{"formula": "intermetallic Sc3Pb7", "sg": "Cmmm, No. 65", "case": "at the lattice parameters of Gd3Pb7", "xc": "DFT (PBEsol)", "mean nearest-neighbour (NN) spacing [angstrom]": 3.222, "average distance from the Sc site to its 12 nearest neighbors [angstrom]": 3.417}
{"formula": "intermetallic HfNi4Hg", "sg": "F-43m, No. 216", "xc": "DFT (r2SCAN)", "cell volume per atom [Å³ per atom]": 13}
{"formula": "Al3GaO4 (aluminum gallium oxide)", "sg": "C2, No. 5", "case": "(001) in-plane biaxial strain of +1%", "xc": "PET-OMat-S (machine-learned potential)", "ΔE vs. the undeformed cell [meV/atom]": 2.380, "avg. in-plane stress (+ = tension) [GPa]": 2.835}
{"formula": "bismuth monotelluride (BiTe)", "sg": "Fm-3m, No. 225", "case": "(001) in-plane biaxial strain of -0.75%", "xc": "r2SCAN+D3(BJ)", "cell volume per atom [Å³ per atom]": 33, "measured": "unstrained BiTe (Fm-3m): volume = 33.85 Å³/atom (diffraction)"}